Computed values

| formula | space group | system | functional | remark | atomic volume [Å3/atom] | experimental value |
|---|---|---|---|---|---|---|
| CrRu₂Rh₆ | No. 12 | - | HSE | - | 13.2 | - |
| C10H10F6IN2P | C2/m | -0.5% biaxial strain in the (100) plane | rVV10 | - | 11.7 | unstrained C10H10F6IN2P (C2/m): volume 12.51 Å³/atom (240 K, diffraction) |
| Zr₈Cu₂FeNi | No. 89 | - | EAM (force field) | - | 18.0 | - |
| LaZrN₂ | No. 166 | - | GGA-PBEsol | - | 14.2 | - |
| TiAu₆Sn | No. 12 | ε_biax = +1.5% in the (001) plane | MACE-MPA-0 (machine-learned potential) | doubtful: it relaxed to a cell whose proportions differ from the given one's by over 8% | 18.7 | - |
| HfTiZr₂O₂ | No. 8 | - | MACE-MPA-0 (machine-learned potential) | - | 15.0 | - |
| thortveitite-type indium disilicate | - | under an applied pressure of 3 GPa | r²SCAN | - | 11.8 | In2Si2O7 (C2/m) at ambient pressure: volume 11.89 Å³/atom (300 K, diffraction) |
| Zr₂PdMn₃Al₂ | No. 156 | ε_biax = -1.6% in the (10-10) plane | r²SCAN | doubtful | 17.0 | - |